DFT results

HfGe2SiO8 (C2/m)
functional: DFT-r2SCAN
theoretical smallest direct gap: 3.134 eV

ordered In0.5Ga0.5Se, two-dimensional (2D) nanosheet
functional: DFT-PBEsol
a-axis lattice constant: 3.862 Å
average distance from each atom to its closest neighbor: 2.554 Å
separation of the outermost nuclei along the surface normal: 5.093 Å
minimum distance from Ga to its nearest neighbors: 2.500 Å
d_max from Ga to its first coordination shell: 2.606 Å

cubic perovskite ZnRbF3 (Pm-3m), (110)-plane biaxial strain: +2%, cell clamped out of plane
functional: DFT-PBEsol
frequency of the lowest Γ-point optical mode (negative values denote imaginary frequencies): 103.3 cm^-1
orientationally averaged electronic relative permittivity εr,∞: 2.535
mean long-wavelength refractive index: 1.592
measured: unstrained ZnRbF3 (Pm-3m): refractive index 1.508 (powder, at 589 nm, grain immersion)

SnAl2Zr (Pmm2)
functional: PET-OMat-S (machine-learned potential)
volume per atom: 20.4 Å3/atom

Ti3Co2Ni2Si5 (Pmm2)
functional: DFT-PBE
volume per atom: 14.2 Å3/atom

Co3Pt3Nb2 (P-4m2)
functional: DFT-PBEsol
crystallographic density Dx: 14.51 g/cm^3
average distance from each atom to its closest neighbor: 2.650 Å
a-axis lattice constant: 3.778 Å
cell length c: 7.599 Å
average distance from the Pt site to its 12 nearest neighbors: 2.684 Å

NiRu (R-3m)
functional: DFT (LDA)
volume per atom: 11.7 Å3/atom

AlTi6SiC4 (P-6m2)
functional: DFT-r2SCAN
volume per atom: 12.3 Å3/atom

ordered Zr0.25Ti0.75Si2 (C222), -2% [100] uniaxial strain
functional: DFT-PBEsol
a-axis lattice constant: 8.136 Å
cell length b: 8.644 Å
cell length c: 4.850 Å
crystallographic density Dx: 4.474 g/cm^3
average distance from each atom to its closest neighbor: 2.544 Å
minimum distance from Si to its nearest neighbors: 2.514 Å

ordered K0.5Na0.5H2N (Pm)
functional: DFT (LDA)
theoretical Eg: 1.95 eV

Zn7S5Se2 (I-4m2), +1.12% shear strain between [001] and [100]
functional: Stillinger-Weber (force field)
strain energy: 0.259 meV/atom
τ: 0.382 GPa

ordered In0.25Ga0.25Sc0.5N (P-42m)
functional: WC
ΔHf: -0.93 eV/atom

rutile-type MgF2, biaxial ε∥ = +3%, (001) plane
functional: DFT (LDA)
volume per atom: 10.9 Å3/atom
measured: unstrained MgF2 (P42/mnm): volume 10.73 Å³/atom (diffraction)

Sn3Ga (Fm-3m), pressure: 1.5 GPa
functional: DFT-PBEsol
density of states within about 0.2 eV of the Fermi energy: 0.574 states/eV per atom

MgZn6Se7 (R3m), -0.8% biaxial strain in the (0001) plane
functional: PBE+D3(BJ)
theoretical smallest direct gap: 1.444 eV

cubic perovskite AlYO3 (Pm-3m)
functional: DFT-PBEsol
volume per atom: 9.9 Å3/atom
measured: AlYO3 (P63/mmc): volume 12.34 Å³/atom (diffraction)